Calculated properties

DFT (PBEsol) run on ZnAl2Se4 (space group I-4) finished: Hill shear modulus = 25.67 GPa, modulus of elasticity (Hill average) = 64.15 GPa, C11 = 62.68 GPa, C12 = 30.16 GPa, C13 = 33.45 GPa
DFT (PBE) run on Al3BN4 (space group P-43m) finished: Hill shear modulus = 145.5 GPa, modulus of elasticity (Hill average) = 358.5 GPa, maximum zone-centre vibrational frequency of the computational cell = 752.4 cm-1, energy of mixing ΔE_mix (reference states: BN and AlN, both in space group F-43m) = 216.8 meV/atom, Voigt-Reuss-Hill Poisson ratio ν_VRH = 0.232, hardness (Vickers, empirical estimate) = 21.97 GPa
PET-OMAD-S (machine-learned potential) run on Na2BrCl (space group P4/mmm) finished: Hill shear modulus = 13.57 GPa, modulus of elasticity (Hill average) = 33.98 GPa, maximum zone-centre vibrational frequency of the computational cell = 179.4 cm-1, energy of mixing ΔE_mix (reference states: NaCl and NaBr, both in space group Fm-3m) = 11.22 meV/atom, Voigt-Reuss-Hill Poisson ratio ν_VRH = 0.252, longitudinal sound speed in the polycrystalline material = 3.845 km s⁻¹
PET-OMAD-S (machine-learned potential) run on KZnSb (space group P63/mmc) finished: Hill shear modulus = 19.67 GPa, modulus of elasticity (Hill average) = 47.63 GPa, C11 = 88.35 GPa, C12 = 25.66 GPa, C13 = 6.78 GPa, C33 = 30.94 GPa
DFT (LDA) run on MgCdO2 (space group P4/mmm) finished: Hill shear modulus = 74.34 GPa, modulus of elasticity (Hill average) = 193.9 GPa, maximum zone-centre vibrational frequency of the computational cell = 507.2 cm-1, Voigt-Reuss-Hill Poisson ratio ν_VRH = 0.304, longitudinal sound speed in the polycrystalline material = 6.498 km s⁻¹, S-wave velocity of the polycrystalline material = 3.449 km s⁻¹
PET-OMAD-S (machine-learned potential) run on Zr2TiC3 (space group I4/mmm) finished: Hill shear modulus = 152.7 GPa, modulus of elasticity (Hill average) = 371.2 GPa, C11 = 419.4 GPa, C12 = 156.5 GPa, C13 = 79.35 GPa, C33 = 491.1 GPa
DFT (PBEsol) run on B3 AlP finished: Hill shear modulus = 46.01 GPa, modulus of elasticity (Hill average) = 117.3 GPa, C11 = 127.9 GPa, C12 = 66.05 GPa, C44 = 60.04 GPa
PET-OMAD-S (machine-learned potential) run on AuCu3-type YPt3 finished: Hill shear modulus = 77.80 GPa, modulus of elasticity (Hill average) = 203.7 GPa, C11 = 256.9 GPa, C12 = 138.2 GPa, C44 = 93.25 GPa, Voigt-Reuss-Hill Poisson ratio ν_VRH = 0.309
DFT (PBEsol) run on CaMgGe (space group F-43m) finished: Hill shear modulus = 30.50 GPa, modulus of elasticity (Hill average) = 74.32 GPa, maximum zone-centre vibrational frequency of the computational cell = 277.0 cm-1, energy of mixing ΔE_mix (reference states: Mg2Ge and Ca2Ge, both in space group Fm-3m) = -63.89 meV/atom, Voigt-Reuss-Hill Poisson ratio ν_VRH = 0.218, longitudinal sound speed in the polycrystalline material = 5.303 km s⁻¹
DFT (PBEsol) run on delafossite ScCuO2 (space group R-3m) finished: Hill shear modulus = 47.07 GPa, modulus of elasticity (Hill average) = 127.8 GPa, C11 = 218.9 GPa, C12 = 72.37 GPa, C13 = 110.4 GPa
DFT (PBEsol) run on MgZnO2 (space group R3m) finished: Hill shear modulus = 42.78 GPa, modulus of elasticity (Hill average) = 115.9 GPa, C11 = 214.2 GPa, C12 = 104.4 GPa, C13 = 83.90 GPa
DFT (PBE) run on AgRh3 (space group Pm-3m) finished: Hill shear modulus = 81.38 GPa, modulus of elasticity (Hill average) = 214.6 GPa, maximum zone-centre vibrational frequency of the computational cell = 213.5 cm-1, mixing enthalpy (reference states: Rh and Ag, both in space group Fm-3m) = 277.3 meV/atom, Voigt-Reuss-Hill Poisson ratio ν_VRH = 0.318, longitudinal sound speed in the polycrystalline material = 5.144 km s⁻¹
PET-OMat-S (machine-learned potential) run on ScInN2 (space group P4/nmm), 2 + 2 superlattice finished: Hill shear modulus = 108.3 GPa, modulus of elasticity (Hill average) = 269.9 GPa, Voigt-Reuss-Hill Poisson ratio ν_VRH = 0.246, longitudinal sound speed in the polycrystalline material = 7.125 km s⁻¹, S-wave velocity of the polycrystalline material = 4.133 km s⁻¹, Debye temperature from elastic constants = 591.6 K
PET-OMAD-S (machine-learned potential) run on cubic Laves phase Au2Bi, at 4 GPa finished: Hill shear modulus = 30.77 GPa, modulus of elasticity (Hill average) = 86.09 GPa, C11 = 174.8 GPa, C12 = 125.6 GPa, C44 = 35.73 GPa, Voigt-Reuss-Hill Poisson ratio ν_VRH = 0.399
PET-OMAD-S (machine-learned potential) run on Ga2AlAs3 (space group P3m1) finished: Hill shear modulus = 36.95 GPa, modulus of elasticity (Hill average) = 93.17 GPa, Voigt-Reuss-Hill Poisson ratio ν_VRH = 0.261, hardness (Vickers, empirical estimate) = 5.580 GPa, longitudinal sound speed in the polycrystalline material = 4.902 km s⁻¹, S-wave velocity of the polycrystalline material = 2.789 km s⁻¹
PET-OMAD-S (machine-learned potential) run on LaRh3B (space group Pm-3m) finished: Hill shear modulus = 58.76 GPa, modulus of elasticity (Hill average) = 157.3 GPa, C11 = 272.1 GPa, C12 = 107.6 GPa, C44 = 46.78 GPa, Voigt-Reuss-Hill Poisson ratio ν_VRH = 0.339
PET-OMAD-S (machine-learned potential) run on Sc2AsP (space group P4/mmm) finished: Hill shear modulus = 54.72 GPa, modulus of elasticity (Hill average) = 136.6 GPa, maximum zone-centre vibrational frequency of the computational cell = 284.1 cm-1, energy of mixing ΔE_mix (reference states: ScAs and ScP, both in space group Fm-3m) = 10.12 meV/atom, Voigt-Reuss-Hill Poisson ratio ν_VRH = 0.248, longitudinal sound speed in the polycrystalline material = 6.175 km s⁻¹
PET-OMAD-S (machine-learned potential) run on Hf3Be (space group P6_3/mmc) finished: Hill shear modulus = 36.22 GPa, modulus of elasticity (Hill average) = 96.86 GPa, C11 = 143.3 GPa, C12 = 87.58 GPa, C13 = 71.70 GPa, C33 = 144.9 GPa
MACE-MPA-0 (machine-learned potential) run on NiCuSn (space group I4mm) finished: Hill shear modulus = 35.05 GPa, modulus of elasticity (Hill average) = 95.58 GPa, C11 = 127.3 GPa, C12 = 104.7 GPa, C13 = 93.77 GPa, C33 = 244.8 GPa
PET-OMAD-S (machine-learned potential) run on FeSi-type OsSi (space group P2_13) finished: Hill shear modulus = 64.51 GPa, modulus of elasticity (Hill average) = 174.6 GPa, C11 = 223.5 GPa, C12 = 186.4 GPa, C44 = 138.2 GPa, Voigt-Reuss-Hill Poisson ratio ν_VRH = 0.354
PET-OMAD-S (machine-learned potential) run on CsI (space group Fm-3m) finished: Hill shear modulus = 3.77 GPa, modulus of elasticity (Hill average) = 9.95 GPa, C11 = 22.34 GPa, C12 = 2.64 GPa, C44 = 1.72 GPa, Voigt-Reuss-Hill Poisson ratio ν_VRH = 0.320; vs measured: CsI (CsCl type, Pm-3m): Poisson's ratio 0.26; CsI (Pm-3m): shear modulus 7.4 GPa (298 K, Hill average of single-crystal elastic constants, ultrasonic); CsI (cubic, Pm-3m): Young's modulus 18 GPa (293 K, polycrystal average from single-crystal data)
PET-OMAD-S (machine-learned potential) run on InB3N4 (space group P-43m) finished: Hill shear modulus = 156.6 GPa, modulus of elasticity (Hill average) = 393.5 GPa, maximum zone-centre vibrational frequency of the computational cell = 991.9 cm-1, energy of mixing ΔE_mix (reference states: BN and InN, both in space group F-43m) = 700.6 meV/atom, Voigt-Reuss-Hill Poisson ratio ν_VRH = 0.257, hardness (Vickers, empirical estimate) = 23.64 GPa
DFT (PBEsol) run on hexagonal Na3Sb finished: Hill shear modulus = 12.87 GPa, modulus of elasticity (Hill average) = 31.96 GPa, C11 = 43.86 GPa, C12 = 15.49 GPa, C13 = 4.67 GPa
PET-OMAD-S (machine-learned potential) run on L12 Pt3Sn (space group Pm-3m), at 3 GPa finished: Hill shear modulus = 65.16 GPa, modulus of elasticity (Hill average) = 177.6 GPa, C11 = 283.5 GPa, C12 = 180.7 GPa, C44 = 76.36 GPa, Voigt-Reuss-Hill Poisson ratio ν_VRH = 0.362
PET-OMAD-S (machine-learned potential) run on AlB2-type ScB2 (space group P6/mmm) finished: Hill shear modulus = 181.2 GPa, modulus of elasticity (Hill average) = 405.8 GPa, C11 = 472.1 GPa, C12 = 53.68 GPa, C13 = 60.22 GPa, C33 = 328.7 GPa; vs measured: Young's modulus 480 GPa (experiment quoted from Levchenko et al.)
DFT (PBEsol) run on thortveitite-type Lu2Si2O7 finished: Hill shear modulus = 65.49 GPa, modulus of elasticity (Hill average) = 172.0 GPa, Voigt-Reuss-Hill Poisson ratio ν_VRH = 0.313, longitudinal sound speed in the polycrystalline material = 6.222 km s⁻¹, S-wave velocity of the polycrystalline material = 3.243 km s⁻¹; vs measured: Young's modulus 198 GPa (beta (type C), ceramic, 300 K, nanoindentation)
DFT (PBEsol) run on CdZnSeTe (space group P3m1) finished: Hill shear modulus = 17.34 GPa, modulus of elasticity (Hill average) = 46.44 GPa, C11 = 68.07 GPa, C12 = 36.54 GPa, C13 = 32.92 GPa, C33 = 94.55 GPa
PET-OMAD-S (machine-learned potential) run on half-Heusler ScNiSb (space group F-43m) finished: Hill shear modulus = 62.88 GPa, modulus of elasticity (Hill average) = 158.0 GPa, C11 = 197.0 GPa, C12 = 63.72 GPa, C44 = 60.48 GPa, Voigt-Reuss-Hill Poisson ratio ν_VRH = 0.257
DFT (PBEsol) run on CsBrF6 (space group R-3) finished: Hill shear modulus = 6.06 GPa, modulus of elasticity (Hill average) = 15.35 GPa, C11 = 21.51 GPa, C12 = 5.24 GPa, C13 = 4.10 GPa
PET-OMat-S (machine-learned potential) run on TiTaNb2N4 (space group P4mm) finished: Hill shear modulus = 117.2 GPa, modulus of elasticity (Hill average) = 309.8 GPa, C11 = 473.2 GPa, C12 = 284.4 GPa, C13 = 161.3 GPa, C33 = 456.5 GPa
DFT (LDA) run on NaCl-type BaS, at 0.5 GPa finished: Hill shear modulus = 27.95 GPa, modulus of elasticity (Hill average) = 71.38 GPa, C11 = 122.4 GPa, C12 = 18.74 GPa, C44 = 18.01 GPa
DFT (LDA) run on sylvite (KCl) finished: Hill shear modulus = 11.78 GPa, modulus of elasticity (Hill average) = 30.46 GPa, C11 = 59.79 GPa, C12 = 6.81 GPa, C44 = 6.37 GPa, Voigt-Reuss-Hill Poisson ratio ν_VRH = 0.292; vs measured: shear modulus 9.47 GPa (300 K, isotropic average from single-crystal constants), Young's modulus 24 GPa (298 K, forged single crystal), C11 39.89 GPa (rocksalt), C12 6.6 GPa (300 K), C44 6.25 GPa (rocksalt), Poisson's ratio 0.276 (rock salt, single crystal, 297 K, Hill average of single-crystal elastic constants, resonance)